monoclinic Ag<sub>5</sub>F<sub>6</sub> (C2/m) / r2SCAN meta-GGA / volume 15 Å3/atom
hexagonal LaPuCl<sub>6</sub> (P-6) / r2SCAN+U / volume 26 Å3/atom
monoclinic Ra<sub>2</sub>SrNpO<sub>6</sub> (P2<sub>1</sub>/c) / r2SCAN meta-GGA / volume 18 Å3/atom
triclinic Cs<sub>2</sub>Cu(SeO<sub>4</sub>)<sub>2</sub> (P-1) / r2SCAN+U / volume 21 Å3/atom
hexagonal Gd<sub>2</sub>PdSi<sub>3</sub> (P6/mmm) / r2SCAN meta-GGA / volume 20 Å3/atom
monoclinic RbPuTiBr<sub>6</sub> (C2/c) / r2SCAN+U / volume 38 Å3/atom
trigonal Sr<sub>2</sub>CaS<sub>3</sub> (P-3m1) / r2SCAN+rVV10 / volume 26 Å3/atom
shandite Rh<sub>3</sub>Sn<sub>2</sub>S<sub>2</sub> / r2SCAN meta-GGA / volume 18 Å3/atom
trigonal SrGe<sub>2</sub> (strontium digermanide) (P-3m1) / r2SCAN meta-GGA / volume 25 Å3/atom [observed: volume 25.11 Å³/atom (diffraction)]
C14H13NOS (P21) / r2SCAN+rVV10 / volume 10 Å3/atom
monoclinic MnInSn<sub>2</sub>Se<sub>4</sub> (P2/m) / r2SCAN+rVV10 / volume 25 Å3/atom
tetragonal ZrNbMn<sub>2</sub> (P4/mmm) / r2SCAN meta-GGA / volume 17 Å3/atom
triclinic Bi<sub>3</sub>V<sub>16</sub>O<sub>32</sub> (P1) / r2SCAN+U / volume 11 Å3/atom
BaSrPdAl (R3m) / r2SCAN+rVV10 / volume 36 Å3/atom
tetragonal ThNiSi (I4<sub>1</sub>md) / r2SCAN meta-GGA / volume 19 Å3/atom
adolfpateraite (KUO<sub>2</sub>(SO<sub>4</sub>)(OH)·H<sub>2</sub>O) / r2SCAN meta-GGA / volume 12 Å3/atom [observed: volume 12.30 Å³/atom (293 K, diffraction)]